At the MACE-MPA-0 (machine-learned potential) level, ZrCo2H4 (I41/a) shows an elastic stiffness constant C44 of 61.45 GPa. According to PBEsol, perovskite MgGeO3 (Pnma) (+1% biaxial strain in the (001) plane) has an energy difference ΔE with respect to the unstrained lattice of 2.151 meV/atom and an avg. in-plane stress (+ = tension) of 4.041 GPa. According to PBE+D3, Ga2AsSb (P3m1) has a heat of formation of -0.23 eV atom⁻¹. At the rSCAN level, InGa3O6 (R32) (remark: doubtful: it includes the strain energy of another functional's geometry) shows a relative energy vs. R3 ordering of 26.38 meV/atom. According to rev-vdW-DF2, WNb3STe7 (Pm) has a DOS within ~0.4 eV of EF of 0.555 states/eV per atom. According to PBEsol, Ag2PdAl (F-43m) has a heat of formation of -0.30 eV atom⁻¹. At the r2SCAN level, B2 TiFe (+3.6% biaxial strain in the (001) plane, other dimensions held) shows a mean Fermi speed of 5.341 10⁵ m/s, an energy difference ΔE with respect to the unstrained lattice of 49.49 meV/atom and an avg. in-plane stress (+ = tension) of 15.96 GPa. At the rVV10 level, GeBi2Te4 (R3m) (-3% biaxial strain in the (0001) plane) shows a (0001) out-of-plane strain of 3.451 %. According to rev-vdW-DF2, Mo2SSe2Te (P3m1) has a lattice parameter a of 3.323 Å, a length of lattice vector c of 13.12 Å, a density ρ of 6.740 g/cm³ and a mean nearest-neighbor separation of 2.535 Å. According to LDA, SiGe (P3m1) has an atomic volume of 20.9 Å^3/atom. According to PBE, WGeSi (Cmcm) has a heat of formation of -0.11 eV atom⁻¹. According to LDA, GeSiC2 (P3m1) (-1% biaxial strain in the (0001) plane) has an energy difference ΔE with respect to the unstrained lattice of 3.868 meV/atom and an avg. in-plane stress (+ = tension) of -5.771 GPa. According to LDA, TiW3 (P2/m) has a DOS within ~0.2 eV of EF of 0.845 states/eV per atom. According to LDA, AgBiF4 (R-3m) has an atomic volume of 14.5 Å^3/atom. At the PW91 level, Cs2Ge2Cl3Br3 (P-4m2) shows an atomic volume of 33.6 Å^3/atom. At the PET-OMat-S (machine-learned potential) level, Nb3Mo3NiAl (Pmm2) shows a softest optical mode frequency at q = 0 (negative if unstable) of 97.03 cm^-1. According to r2SCAN, CsMnPtF5 (Imma) has a largest local magnetic moment (spin contribution) of 4.600 μB. At the rev-vdW-DF2 level, FeCl2 (iron(II) chloride) (C2/m) (+3% biaxial strain in the (001) plane) (remark: not the ground state; doubtful) shows a DOS within ~0.4 eV of EF of 0.955 states/eV per atom. According to r2SCAN+D3(BJ), anatase TiO2 (I41/amd) (+2% biaxial strain in the (001) plane) has an atomic volume of 11.5 Å^3/atom. When unstrained TiO2 (I41/amd) is measured, the volume is 11.17 Å³/atom (diffraction). According to r2SCAN+D3(BJ), As2InB3N6 (P3m1) has a computed electronic band gap of 0.00 eV. According to r2SCANh, MgZn2O3 (P3m1) has a computed electronic band gap of 2.57 eV. As measured, MgZn2O3 (alloy, P63mc) has a band gap of 3.99 eV (film, optical transmission). According to WC, rhombohedral indium sesquioxide (remark: doubtful) has an orientationally averaged effective hole mass (harmonic average) of 1.644 m_e. According to rVV10+U, BiAsCr2O6 (R3) has a net magnetization of 0.60 μ_B/atom. According to PBEsol, SnWO5 (Pm) (+2.4% uniaxial strain along [100]) has a computed electronic band gap of 0.74 eV. At the PBE level, NaCl-type rubidium iodide (at 1 GPa) shows an atomic volume of 48.2 Å^3/atom. When RbI (Fm-3m) at ambient pressure is measured, the volume is 49.21 Å³/atom (diffraction). At the PBEsol+SOC level, Lu2AsN2 (I4/mmm) (at 2 GPa) (remark: doubtful) shows a DOS within ~0.2 eV of EF of 0.437 states/eV per atom. At the MACE-MPA-0 (machine-learned potential) level, GaAlO3 (Cm) shows an atomic volume of 10.3 Å^3/atom. According to HSE06, a sheet of SbVTe4 (remark: doubtful: this k-mesh is coarse for a metal) has a WF of 5.27 eV. According to LDA, Al2ScIn3N6 (C2) (remark: doubtful: it includes the strain energy of another functional's geometry) has a heat of formation of -0.98 eV atom⁻¹. At the PET-OMat-S+D3(BJ) (machine-learned potential) level, HfTi3O8 (C2/m) (-0.75% uniaxial strain along [001]) shows an energy difference ΔE with respect to the unstrained lattice of 0.255 meV/atom and a uniaxial normal stress (compression negative) of -0.972 GPa. According to optB86b-vdW, Hf2ZrMoN4 (P2/m) has a DOS within ~0.2 eV of EF of 0.265 states/eV per atom. According to PBE, GdB5C (P4mm) (on the lattice of LaB5C) has a mean nearest-neighbor separation of 1.796 Å and an average distance from the Gd site to its 24 nearest neighbors of 3.011 Å.